Within PBEsol, A15 Mo3Ga is found to have an average volume per atom of 15 A^3/atom. As measured, it has a volume of 15.11 Å³/atom (300 K, diffraction).
Within PBEsol, Mg4Ni3 (C2/m) (-1.5% biaxial strain in the (001) plane) is found to have an average volume per atom of 16 A^3/atom.
Mg7V (Fm-3m) was studied in PBE (remark: not the ground state), where its average volume per atom equals 22 A^3/atom.
Within PBEsol, PdNi3Si4 (Pm) (-1.2% uniaxial strain along [001]) is found to have an average volume per atom of 12 A^3/atom.
Within LDA, trigonal CdZnS2 (P3m1, no. 156) (+1.5% biaxial strain in the (11-20) plane) is found to have an average volume per atom of 22 A^3/atom.
Ag2InGaSe4 (I-4) was studied in PBE, where its average volume per atom equals 27 A^3/atom.
orthorhombic Li2CoCl4 (Cmmm, no. 65) (-1.5% biaxial strain in the (001) plane) was studied in MACE-MPA-0 (machine-learned potential), where its average volume per atom equals 19 A^3/atom.
Within PBE+D3(BJ), trigonal NbSnS3Se (P3m1, no. 156) is found to have an average volume per atom of 21 A^3/atom.